We ran r²SCAN on NbLi7O6 [R3] and found that its directional harmonic mean hole mass ⟨1/mh*⟩⁻¹ is 1.264 m₀.

When KNaNb2O6 [Amm2] is calculated with SCAN0, the theoretical direct gap Eg,dir is 5.027 eV.

When ordered In0.6Al0.4As0.2Sb0.8 [C2] is calculated with MACE-MPA-0+D3(BJ) (machine-learned potential) (remark: without LO-TO splitting), the highest optical phonon frequency at Γ is 329 cm⁻¹.

When W4CrSc [Cm] (3 GPa) is calculated with r²SCAN, the density of states within about 0.2 eV of the Fermi energy is 0.674 states/eV per atom.

We ran GGA-PBEsol on Ni5Co5Fe2 [C2/m] (remark: without LO-TO splitting) and found that its highest optical phonon frequency at Γ is 283 cm⁻¹.

We ran PET-OMAD-S (machine-learned potential) on Sn2SrSe3 [Immm] (+1.2% uniaxial deformation along [010]) and found that its strain-induced change in total energy is 1.407 meV per atom and its uniaxial stress (tension positive) is 1.331 GPa.

We ran GGA-PBEsol on SnIn2Ni4 [R-3m] and found that its density is 9.050 g cm⁻³, its mean nearest-neighbour (NN) spacing is 2.557 Å, its cell length a is 3.027 Å, its lattice constant c is 40.44 Å and its mean bond length between the Ni site and its 6 nearest neighbours is 2.577 Å.

When Mg2HfIn [P4/mmm] is calculated with LDA, the density of states within about 0.2 eV of the Fermi energy is 0.458 states/eV per atom and the average vF is 4.976 10⁵ m/s.

We ran optB88-vdW on Pt2Mo [Immm] and found that its density of states within about 0.2 eV of the Fermi energy is 0.622 states/eV per atom and its average vF is 5.294 10⁵ m/s.

Experiment gives Sb2S3 (Pnma) at ambient pressure a smallest direct gap of 1.72 eV (single crystal, optical absorption). We ran HSEsol on Sb2S3 [R-3c] (1.5 GPa) and found that its theoretical direct gap Eg,dir is 1.535 eV and its median photon energy of the optical transitions is 4.121 eV.

In experiments on unstrained WN (P-6m2), the volume is 10.23 Å³/atom (diffraction). We ran GGA-PBEsol on WN [P63mc] (+0.8% biaxial strain in the (0001) plane) and found that its volume is 10.1 Å3/atom.

As measured, unstrained Pd2V (Immm) has a volume of 14.18 Å³/atom (diffraction). When Pd2V [Immm] (+2% equibiaxial strain in (010)) is calculated with HSE, the volume is 14.1 Å3/atom.